1. Hf3Pd2ZnAl3 (space group P-62m): DFT (r2SCAN) volume 17.3 A^3/atom
2. orthorhombic neodymium oxyfluoride (space group No. 62): DFT (r2SCAN) volume 13.9 A^3/atom [measured: NdOF (R-3m): volume 14.74 Å³/atom (diffraction)]
3. BaCu2(PO4)2 (space group P-1): DFT (r2SCAN) volume 14.0 A^3/atom
4. triclinic Ac1 Na1 P2 S6 (space group No. 2): DFT (r2SCAN) volume 25.3 A^3/atom